Computed values

GGA-PBE predicts that Ge3Si2C3 in Amm2 has a density of states within about 0.2 eV of the Fermi energy of 0.273 states/eV per atom. rev-vdW-DF2 gives WOSe in P-6m2 (-1.5% strain applied along the [0001] axis) (remark: without LO-TO splitting) an ω_max(Γ) of 672 cm-1. GGA-PBE gives thallium lead copper oxide (Tl2Pb2CuO6) in I4/mmm (same cell size and shape as Tl2Ba2CuO6) a calculated energy band gap of 0.00 eV. GGA-PBE predicts that indium lead bismuth oxide (InPb2BiO6) in Fm-3m has a formation energy per atom of -1.02 eV atom⁻¹. SevenNet-0 (machine-learned potential) predicts that Y2O3 in P21/m has a relative energy vs. the Ia-3 polymorph of 88.82 meV per atom. HSE06@PBE gives ordered AlP0.25As0.75 in Pm a calculated minimum direct band gap of 2.380 eV. r²SCAN predicts that Sc3Ga2Al3N8 in Cm has a ⟨d⟩ from the Ga site to its 6 NNs of 2.142 Å. GGA-PBE gives CdPbO2 in P4mm (at 3 GPa) (remark: doubtful) a CBM effective mass of 0.60 m_e. Experimentally, AlAsO4 (P3121) has a volume of 13.61 Å³/atom (173 K, diffraction). GGA-PBE gives AlAsO4 in I-4 an atomic volume of 17.0 Å^3/atom. PBE0@PBE predicts that WMo3Se2Te6 in P-6m2 (+1.12% shear, axes [11-20] and [1-100]) has a calculated minimum direct band gap of 1.769 eV. PET-MAD-S 1.6 (machine-learned potential) predicts that titanium tantalum aluminum carbide (Ti3Ta3Al2C4) in P-3m1 has a min. optical phonon freq. at Γ (imag. as negative) of 56.19 cm-1. GGA-PBE gives a 2D form of cadmium bromide (CdBr2) (same cell size and shape as CdCl2) a min. optical phonon freq. at Γ (imag. as negative) of 69.63 cm-1. GGA-PBEsol predicts that hafnium aluminum carbide (Hf3Al3C5) in P6_3/mmc (under biaxial strain of -1% in the (0001) plane) has an atomic volume of 11.6 Å^3/atom. vdW-DF-cx predicts that Ta3NiSi4 in Pm has a density of states within about 0.2 eV of the Fermi energy of 0.436 states/eV per atom. r²SCAN gives cobalt thallium iron oxide (CoTlFeO4) in Pnma a maximum site-projected spin moment of 4.080 Bohr magnetons. PET-MAD-S 1.6 (machine-learned potential) predicts that Ru3Ir intermetallic in Pmm2 (under biaxial strain of -1.5% in the (010) plane) has an atomic volume of 13.4 Å^3/atom. r²SCAN predicts that calcium zinc hydride (Ca2ZnH6) in I4/mmm has an atomic volume of 10.0 Å^3/atom. GGA-PBEsol gives rhombohedral GeTe a calculated minimum direct band gap of 0.538 eV. vdW-DF-cx gives Y2CH2 in I-4m2 a formation energy per atom of -0.24 eV atom⁻¹. GGA-PBE predicts that Ag2Al3 intermetallic in P-3m1 has a calculated energy band gap of 0.00 eV. When RuO2 (P42/mnm) is measured, the formation enthalpy is -72.8 kcal/mol (298 K). vdW-DF-C09 predicts that modified-fluorite RuO2 has a formation energy per atom of -1.39 eV atom⁻¹. r2SCAN+rVV10 gives ilmenite-type SnMnO3 (at a pressure of 7.5 GPa) a magnetic moment per atom of 0.00 μB per atom. MACE-MPA-0 (machine-learned potential) predicts that cadmium iron oxide (CdFe2O4) in I4_1/amd (under biaxial strain of +1% in the (001) plane) (remark: doubtful) has a strain energy of 1.184 meV per atom and a mean in-plane stress (negative in compression) of 1.529 GPa. WC predicts that γ-TiCu in P4/nmm (under biaxial strain of +1% in the (100) plane) (remark: doubtful: it includes the strain energy of another functional's geometry) has a strain energy of 1.632 meV per atom. GGA-PBE gives berlinite AlPO4 in P3221 (+6.75% shear strain between [0001] and [11-20]) a mean nearest-neighbour distance of 1.571 Å, a shortest P–neighbor distance in the first coordination shell of 1.530 Å and a largest P–ligand distance in the first coordination shell of 1.545 Å. MACE-MPA-0 (machine-learned potential) predicts that ordered Zr0.5Ti0.5Si in P2_1/m has a G_H of 93.89 GPa and an E_VRH of 233.0 GPa. GGA-PBEsol predicts that a 2D form of In4Ga2Se5S (both in-plane lattice constants changed by -1.5%) has a hole conductivity effective mass (directional harmonic mean) of 2.793 m_e, a strain energy of 3.914 meV per atom and an average in-plane stress (tensile positive) of -1.254 N/m. vdW-DF-C09 gives barium tin titanium oxide (Ba2SnTiO6) in Fm-3m (remark: without LO-TO splitting) an ω_max(Γ) of 759 cm-1. r2SCAN+D3(BJ) predicts that tungsten tantalum rhenium sulfide (W2TaReS8) in P-6m2 has a magnetic moment per atom of 0.06 μB per atom. GGA-PBEsol predicts that Mg2GeZnO4 in P4mm (remark: doubtful) has a calculated energy band gap of 0.68 eV. HSE06@PBE gives barium calcium zirconium oxide (BaCaZr2O6) in I-42m (same cell size and shape as SrCaZr2O6) a calculated energy band gap of 5.67 eV. r²SCAN predicts that strontium calcium titanium oxide (SrCaTi2O6) in I-42m (-1% strain applied along the [110] axis) has an a of 5.420 Å, a c-axis lattice parameter of 7.867 Å, a ρ of 4.591 g/cm^3, a mean nearest-neighbour distance of 2.057 Å, a shortest Ca–neighbor distance in the first coordination shell of 2.445 Å and a largest Ca–ligand distance in the first coordination shell of 2.710 Å.